Formula  Symmetry  Case  Theory  Remark  Result  experiment
InSbTe3  -  2D form, bilayer, 180° twist, Te above subsurface Te  PBE+D3(BJ)  -  interlayer binding energy of the bilayer 0.418 J/m²  -
GeNbCSn  P3m1  -  PET-MAD-S 1.6 (machine-learned potential)  doubtful: it relaxed to a cell whose proportions differ from the given one's by over 8%  average volume per atom 19.0 Å³ per atom  -
W4S4Se3Te  Pm  -  PET-OMAD-S+D3(BJ) (machine-learned potential)  -  bulk modulus 79 GPa  -
Mn2NiCuBiSb  Pmm2  (1+1) SL  SCAN  -  magnetic moment per atom 1.50 Bohr magnetons per atom  -
HfZrTa2Se8  P2/m  -  DFT-LDA  doubtful: it includes the strain energy of another functional's geometry  enthalpy of formation -1.04 eV atom⁻¹  -
MgAu3  P6_3/mmc  -  DFT (r2SCAN)  doubtful  DOS within ~0.4 eV of EF 0.287 states/eV per atom  -
LaYAl2O6  R-3  2 + 2 superlattice  BLYP  doubtful  hole effective mass (harmonic mean over directions) 1.764 m₀  -
WS2  -  2D form  DFT (r2SCAN)  -  electron affinity χ 3.97 eV  -
PtPdGe2  Pmc2_1  -  DFT (PBE)  -  DOS within ~0.4 eV of EF 0.288 states/eV per atom  -
LiInAu2B4C4  P-3m1  (1+1) SL  rVV10  -  DOS within ~0.4 eV of EF 0.304 states/eV per atom  -
Pb2BiTaO6  Amm2  -  DFT (PBEsol)  -  hole effective mass (harmonic mean over directions) 0.597 m₀  -
Co6NiPd  Pmn2_1  (2+2) SL  SevenNet-l3i5 (machine-learned potential)  -  average volume per atom 11.5 Å³ per atom  -
Al2GaP3  P3m1  -  MACE-MPA-0 (machine-learned potential)  -  enthalpy of formation -0.56 eV atom⁻¹  -
GaAlSe3  Cc  -  DFT (PBE)  -  unit-cell edge length a 11.94 Å; b-axis length 6.834 Å; lattice constant c 7.468 Å; density ρ 4.233 g/cc; average nearest-neighbor distance ⟨dNN⟩ 2.396 Å; lattice angle β of the conventional cell 120.8 degrees  -
VSSe  -  sheet  PBE+D3(BJ)  doubtful  enthalpy of formation -0.72 eV atom⁻¹  -
W2VCrN4  P2/m  (1+1) SL  PET-OMat-S (machine-learned potential)  -  bulk modulus 333 GPa  -
fcc Ca  Fm-3m  -  revPBE+D3(BJ)  -  DOS within ~0.4 eV of EF 1.154 states/eV per atom  -
HfZrAlAsTe2  P-4m2  2 + 2 superlattice  PET-OMat-S (machine-learned potential)  -  Voigt–Reuss–Hill shear modulus 53.09 GPa; modulus of elasticity (Hill average) 131.5 GPa; elastic stiffness constant C11 146.7 GPa; elastic stiffness constant C12 67.62 GPa; elastic stiffness constant C13 57.63 GPa; elastic stiffness constant C33 108.0 GPa  -
Heusler Co2FeGe  Fm-3m  -  PET-OMat-S (machine-learned potential)  -  enthalpy of formation -0.17 eV atom⁻¹  formation enthalpy = -46.39 kJ/mol, or -0.1202 eV/atom (powder, 298 K, high-temperature direct synthesis calorimetry)
In3Ga3P2As2Sb2  Pmm2  1 + 1 superlattice  DFT (r2SCAN)  -  average volume per atom 26.6 Å³ per atom  -
Sr2ZrTiO6  P4/mmm  (1+1) SL  GW (G0W0@PBE)  -  theoretical VBM–CBM gap 3.51 eV  -
MnCo2Ni  P3m1  -  SevenNet-0 (machine-learned potential)  -  average volume per atom 10.6 Å³ per atom  -
Tl2AlGaSe2Te2  R3m  1 + 1 superlattice  DFT-LDA  -  average volume per atom 29.2 Å³ per atom  -
beta-LiAg  Pm-3m  -  DFT (PBE)  -  Poisson's ratio νH in the Hill approximation 0.349  -